Computed values

DFT-r2SCAN run on LaAlGe3 (R3m, rhombohedral) finished: mean atomic volume = 24.1 A^3/atom
r²SCAN+rVV10 run on Bi2SnTe5 (P4/mmm, tetragonal) finished: density = 7.76 g/cm^3, energy relative to the most stable decomposition products = 176 meV per atom, E_coh per atom = 2.70 eV/atom, N(EF) = 0.48 per eV per atom
DFT-r2SCAN run on TbZrVO6 (C2, monoclinic) finished: density = 6.22 g/cm^3, energy relative to the most stable decomposition products = 56 meV per atom
DFT-r2SCAN run on NaAl2Sb2O6F (R32, rhombohedral) finished: total magnetic moment per atom = 0.00 μ_B/atom
DFT-r2SCAN run on K3OsNb2O6(BO3)2 (Amm2, orthorhombic) finished: maximum magnetic moment on an individual atom = 1.05 Bohr magnetons, net magnetization = 0.00 T, ferromagnetic stabilization energy relative to the lowest competing magnetic order = -219 meV per magnetic atom
DFT-r2SCAN run on MnPdGe (Pnma, orthorhombic) finished: compression modulus = 111 GPa
DFT-r2SCAN run on silicon monobromide (P-3m1, trigonal) finished: mean atomic volume = 28.0 A^3/atom
r²SCAN+U+rVV10 run on NiW2O7 (Pa-3) finished: total magnetic moment per atom = 0.00 μ_B/atom
DFT-r2SCAN run on Sr2Gd2Lu2NiTe5 (Cm, monoclinic) (remark: the magnetic order is undecided) finished: maximum magnetic moment on an individual atom = 7.20 Bohr magnetons, net magnetization = 0.00 T, abs(P(EF)) = 0.00 %, ferromagnetic stabilization energy relative to the lowest competing magnetic order = -0.9 meV per magnetic atom
DFT-r2SCAN run on Ca2SnSiTe6 (P-1, triclinic) finished: mean atomic volume = 34.7 A^3/atom
DFT-r2SCAN run on SrCuIn5 (I4mm) finished: mean atomic volume = 25.6 A^3/atom
DFT-r2SCAN run on KClF6 (R-3) finished: total magnetic moment per atom = 0.00 μ_B/atom
DFT-PBEsol run on MnFeNi2B2 (P-42m, tetragonal) (remark: the magnetic order is undecided) finished: total magnetic moment per atom = 0.00 μ_B/atom
DFT-r2SCAN run on LaCo14B2 (I4/mmm, tetragonal) finished: compression modulus = 177 GPa
DFT-r2SCAN run on boron oxide (R-3c, rhombohedral) finished: density = 2.27 g/cm^3, E_coh per atom = 6.69 eV/atom [lab value: B2O3 (amorphous): density = 1.844 g/cm³ (298 K, glass, 18-25 C); B2O3 (phase not stated): cohesive energy = 748.81 kcal/mol (single crystal, 0 K)]
DFT-r2SCAN run on SnGe2 (C2/m, monoclinic) finished: total magnetic moment per atom = 0.00 μ_B/atom
DFT-HSE06 run on EuHfF7 (P21) finished: calculated bandgap energy = 5.11 eV
DFT-HSE06 run on Al2V2S5 (R-3m, rhombohedral) finished: calculated smallest valence-to-conduction band separation at the same k-point = 1.75 eV
r²SCAN+U run on Mn2IF3 (C2, monoclinic), (001) surface plane (remark: perhaps lowered by a distortion) finished: E_surf = 0.17 J/m^2
DFT-PBEsol run on Mo4Fe4GeSi3 (Pmn2_1, orthorhombic), (110) surface plane, nonmagnetic calculation finished: E_surf = 2.69 J/m^2
diffusion Monte Carlo on cohesion (with LDA's fixed nodes, against r²SCAN) run on Be6SiC4 (R3m) finished: change in cohesive energy on going from DFT to diffusion QMC = -0.24 eV/atom
DFT-HSE06 run on LiAg2F6 (P3) finished: calculated bandgap energy = 1.97 eV
r²SCAN+rVV10 run on Cu2FeGaTe4 (P-4m2, tetragonal) finished: total magnetic moment per atom = 0.00 μ_B/atom
r²SCAN+rVV10 run on TeSeO4 (Cc) finished: density = 4.96 g/cm^3, energy relative to the most stable decomposition products = -5 meV per atom, E_coh per atom = 3.72 eV/atom [lab value: density = 4.927 g/cm³ (X-ray diffraction)]
DFT-r2SCAN run on ZrW (Fd-3m, cubic) finished: E_f = -0.04 eV/atom
r²SCAN+rVV10 run on gamma-indium(III) selenide finished: E_f = -0.67 eV/atom [lab value: In2Se3 (R3m): formation enthalpy = -275.8 kJ/mol (recommended value from an assessment of experiments)]
DFT-PBEsol run on LaFeGeH (P4/nmm, tetragonal) finished: E_f = -0.59 eV/atom
DFT-r2SCAN run on thulium(III) sulfide (P6_3/mcm, hexagonal) finished: modulus of elasticity in shear = 30 GPa, Young's modulus E = 68 GPa
DFT-r2SCAN run on Th2Mn3Al (R-3m, rhombohedral), (10-11) surface plane finished: work function φ = 2.97 eV
r²SCAN+rVV10 run on PtSnS2 (I4/mmm, tetragonal) finished: total magnetic moment per atom = 0.00 μ_B/atom
DFT-r2SCAN run on NaTiSe2 (R-3m, rhombohedral) finished: E_f = -1.40 eV/atom
r²SCAN+rVV10 run on Li3BaSr2Bi3 (P63/mcm) finished: E_f = -1.00 eV/atom